Computed values

When TiAlMo12 (P2/m) is calculated with r2SCAN, the electronic density of states near the Fermi level (within about 0.4 eV) is 0.596 states/eV per atom.
We ran r2SCAN on Sc4GaSeS2 (P2/m) and found that its heat of formation is -1.69 eV/atom.
In experiments on ZnSe (F-43m), the bulk modulus is 62.4 GPa (zincblende). We ran PET-MAD-S 1.6 (machine-learned potential) on zinc-blende ZnSe (F-43m) and found that its bulk modulus K is 61 GPa.
Experimentally, unstrained ZnV2O4 (I41/amd) has a = 5.953, c = 8.374 Å (1.8 K, neutron powder diffraction). Experimentally, unstrained ZnV2O4 (spinel, Fd-3m) has a density of 5.17 g/cm³ (X-ray density). We ran PBEsol on ZnV2O4 (I41/amd) (+1% biaxial strain in the (100) plane) and found that its unit cell dimension c is 8.478 Å, its mass density is 5.294 g/cm^3, its average distance from each atom to its closest neighbor is 1.961 Å, its distance from vanadium to the closest atom in its first coordination shell is 1.996 Å, its maximum distance from V to its first-shell neighbors is 2.029 Å and its relative change in the (100) interplanar spacing is -0.938 %.
We ran MACE-MPA-0 (machine-learned potential) on Sc5Pt4Hg (P4/mmm) and found that its V/N is 18.7 A^3/atom.
We ran r2SCAN+rVV10 on CsCoS2 (R3m) and found that its hole conductivity effective mass (directional harmonic mean) is 1.945 m₀.
When Bi4Sb2S9 (Cm) is calculated with PET-OMat-S+D3(BJ) (machine-learned potential), the V/N is 25.0 A^3/atom.
When C4H12F4O2Se2Sn2 (P-1) (+1.2% uniaxial strain along [100]) is calculated with rVV10, the effective mass of electrons is 1.17 m₀.
We ran PBEsol on Rb2TlBr3 (Immm) (on the lattice of K2TlBr3) and found that its calculated E_g (direct) is 3.560 eV.
We ran PBEsol+SOC on YFeB (P4/nmm) (+2% biaxial strain in the (001) plane) (remark: doubtful) and found that its maximum local spin moment is 0.121 μ_B.
When Zr2Ti2Si3GeTe4 (Cc) is calculated with r2SCAN (remark: doubtful: it includes the strain energy of another functional's geometry), the heat of formation is -0.74 eV/atom.
We ran SevenNet-l3i5 (machine-learned potential) on Hf3NbFe4 (P4/mmm) and found that its elastic constant C44 is 24.19 GPa, its Poisson's ratio from the Hill-averaged bulk and shear moduli is 0.417, its speed of sound (longitudinal, polycrystalline) is 4.437 km s⁻¹, its polycrystalline transverse sound velocity is 1.676 km s⁻¹ and its θ_D from elastic constants is 228.9 K.